Computed values

[r2SCAN+rVV10] La₂CCl₂ (space group P3̄m1): formation enthalpy = -1.7 eV/atom
[r2SCAN] A15 Zr3Sn (space group Pm-3n), (100) surface: electron work function = 3.6 eV
[HSE06] W₂MoTe₆ (space group Cmcm): calculated minimum direct band gap = 1.37 eV, calculated E_g (with SOC) = 0.96 eV
[r2SCAN] SrMg2AlN3 (space group Pnnm), (100) surface: surface energy γ = 1.2 J/m2
[r2SCAN+rVV10] dimorphite (As₄S₃) (space group Pnma): volume = 26 Å³ per atom; vs measured: volume 26.28 Å³/atom (diffraction)
[r2SCAN] alpha-WB, (001) facet: surface energy γ = 2.7 J/m2
[r2SCAN+rVV10] Ni₂SnAs (space group Pbcm): K_0 = 143 GPa
[r2SCAN+rVV10] AcO (space group F4̄3m): net spin moment = 0.0 μB per atom